According to CHGNet 0.3.0+D3(BJ) (machine-learned potential), WO3 (space group Cmcm) has an average volume per atom of 16.1 Å^3/atom. Measurements on WO3 (P21/c) find a volume of 13.24 Å³/atom (diffraction).
At the DFT (r2SCAN) level, NiCd4 (space group Im-3m) (remark: doubtful) shows a N(E) within ~0.2 eV of EF of 0.320 states/eV per atom.
At the PET-OMAD-S (machine-learned potential) level, Hf3TiAlSi3 (space group Pm) shows an average volume per atom of 16.7 Å^3/atom.
At the PBE+rVV10L level, KYF2I2 (space group R3m) shows a hole effective mass (harmonic mean over directions) of 0.757 m0.
According to LAK, In2HfWO7 (space group Cm) has a N(E) within ~0.4 eV of EF of 0.354 states/eV per atom.
According to MACE-MPA-0 (machine-learned potential), Mg2HgS3 (space group P3m1) has an elastic constant C44 of 15.90 GPa.
At the HSE06@PBE level, KBiF6 (space group P4_2/mcm) (under 8 GPa pressure) shows a calculated E_gap of 5.27 eV.
At the DFT-PBEsol level, YSc3Al2N6 (space group P3m1) (P3m1 order with 8% unlike pairs) (remark: doubtful: it includes the strain energy of another functional's geometry) shows an enthalpy of formation of -1.68 eV per atom.